Crystal	Symmetry	Case	experimental value	Theory	Remark	Result
tungsten molybdenum oxide W₃MoO₁₂	Pmm2, No. 25	-	-	DFT-LDA	doubtful: it includes the strain energy of another functional's geometry	formation energy from the elements -2.5 eV/atom
hafnium zirconium sulfide HfZr₂S₆	Immm, No. 71	-	-	DFT-LDA	-	D(E) averaged from about 0.2 eV below to about 0.2 eV above EF 0.232 states/eV per atom
Al4P2AsSb	P-42m	-3.6% uniaxial strain along [110]	-	GFN1-xTB (tight binding)	-	strain energy Es 8.510 meV/atom; uniaxial stress (tension positive) -3.576 GPa
bcc columbium	-	-	volume = 18.56 Å³/atom (diffraction)	WC	-	cell volume per atom 18 Å³ per atom